At the PBE+D3(BJ) level, defect chalcopyrite CdIn2Se4 in No. 82 shows a heat of formation of -0.55 eV atom⁻¹. At the GGA-PBEsol level, LiI in P63mc shows a V/N of 31.8 Å³/atom. Measurements on LiI (Fm-3m) find a volume of 27.00 Å³/atom (diffraction). According to HSE, a sheet of Sc2Ge2S5 has a calculated bandgap energy of 1.45 eV. At the GGA-PBEsol level, monoclinic CoGe4NiPt2 in No. 6 (-0.8% uniaxial strain along [100]) shows a near-Fermi-level density of states (DOS, window half-width ≈ 0.2 eV) of 0.368 states/eV per atom, a strain energy per atom of 0.435 meV per atom and a uniaxial tensile stress (negative in compression) of -1.185 GPa. At the r²SCAN level, orthorhombic AsGaIn2Sb2 in No. 44 (+3.6% biaxial strain in the (010) plane) (remark: without LO-TO splitting) shows a highest Γ-point phonon frequency of 210 cm-1. At the HSE level, tetragonal CdO4RuSr in No. 107 shows a largest atomic spin magnetic moment of 1.086 μB. At the GGA-PBEsol level, a 2D sheet of Cl3Cr (+1.5% biaxial strain in its plane) (remark: without LO-TO splitting) shows a highest Γ-point phonon frequency of 375 cm-1. At the PBEsol+D3(BJ) level, orthorhombic AsBaCaI in No. 25 shows an electron effective mass m* of 0.31 m_0. According to SevenNet-0 (machine-learned potential), monoclinic FeLiO2 in No. 12 (remark: doubtful: it relaxed to a cell whose proportions differ from the given one's by over 8%) has a Voigt–Reuss–Hill shear modulus of 53.00 GPa, an isotropic Young's modulus in the Voigt–Reuss–Hill (VRH) scheme of 134.3 GPa, a highest zone-center phonon frequency of the computed cell of 560.1 cm-1, a polycrystalline Poisson's ratio ν (Hill average) of 0.268, a speed of sound (longitudinal, polycrystalline) of 6.337 km/s and an aggregate shear-wave velocity V_S of 3.570 km/s. At the MACE-MPA-0 (machine-learned potential) level, tetragonal ordered SrZr0.5Hf0.5O3 in No. 123 (at 8 GPa) shows a V/N of 13.8 Å³/atom. At the PET-OMat-S (machine-learned potential) level, monoclinic ordered FeW0.5Mo0.5O4 in No. 3 shows a lowest q = 0 optical phonon frequency ν_opt (minus sign if imaginary) of 104.1 cm-1. According to PET-OMat-S (machine-learned potential), SnPtS2Se2 in Pm (remark: doubtful: it includes the strain energy of another functional's geometry) has a heat of formation of -0.35 eV atom⁻¹. At the WC level, tetragonal CdTi in No. 129 (remark: doubtful) shows an avg. Fermi velocity v_F of 3.592 10⁵ m/s. At the GGA-PBEsol level, monoclinic Al2LuO6Sc in No. 14 (at 3 GPa) shows a V/N of 10.7 Å³/atom. According to HSE, tetragonal HfO5W in No. 107 has a calculated E_g (direct) of 2.965 eV. According to SCAN, tetragonal Al2Rh in No. 123 has a near-Fermi-level density of states (DOS, window half-width ≈ 0.2 eV) of 0.392 states/eV per atom and an avg. Fermi velocity v_F of 7.755 10⁵ m/s.